DFT results

In₂Te₂Se [Cc], temperature: 600, bands: hse06, carriers: electrons, doping: 19
functional: perturbation theory (r²SCAN)
high-frequency dielectric constant ε_∞ used in the AMSET calculation: 8.1

AgHgS [C2/m], (201) surface plane
functional: DFT (r2SCAN)
surface energy per unit area: 0.18 J/m^2

Ag₂HgSiS₄ [I4̄2m], (112) surface plane
functional: r²SCAN+rVV10
surface energy per unit area: 0.56 J/m^2

ZnSeO₃·H₂O [P2₁/c]
functional: DFT (r2SCAN)
shear modulus G: 17 GPa
elastic modulus (E): 41 GPa

BaCaMgP2 [P3m1]
functional: hybrid DFT (HSE06)
computed band gap E_g: 2.10 eV

luzonite Cu₃AsS₄
functional: r²SCAN+rVV10
cell volume per atom: 17.9 Å³/atom
experiment: Cu3AsS4 (Pmn21): volume = 18.27 Å³/atom (diffraction)

Sr₂Ca(BO₃)₂ [C2/c], wavelength: 213, thickness: 1000, diameter: 30, bias: 2, gap: HSE06, bands: semilocal
functional: a photodiode's simulation (drift-diffusion, with HSE06's gap and AMSET on r²SCAN's bands)
quantum efficiency at a wavelength of 213 nm: 0.00 %
bandwidth-efficiency product: 0.00 GHz

Sr₂GeO₄ [Pna2₁]
functional: hybrid DFT (HSE06)
ε(0): 13.2

Ga₇AlP₈ [F4̄3m]
functional: ensemble Monte Carlo (on r²SCAN's valleys corrected by HSE06)
remark: with couplings borrowed from higher states
percentage fall in electron velocity from its maximum on doubling the field: 12 %
electron peak velocity v_peak: 0.97 10⁷ cm/s
field E at which electron v_d reaches 90% of v_max: 67 kV/cm
longitudinal electron mobility (∥ E, Monte Carlo): 300 cm²/Vs
mean electron energy ⟨E⟩ (F = 100 kV/cm): 0.149 eV
average electron transit velocity for the first 50 nm traveled in a 100 kV/cm field: 1.01 10⁷ cm/s

MgZr₃C₂ [P6₃/mmc]
functional: r²SCAN with the coupling to phonons
r2SCAN electronic specific heat coefficient γ, including any spin-orbit correction: 8.30 mJ/(mol K²)

Ge₄Te₃Se [R3m]
functional: r²SCAN+rVV10
bulk modulus B_0: 38 GPa

LaI2Br [Cmc21], temperature: 300
functional: r²SCAN+rVV10
lattice thermal conductivity along the c axis at 300 K (BTE, r2SCAN): 1.18 W/(m K)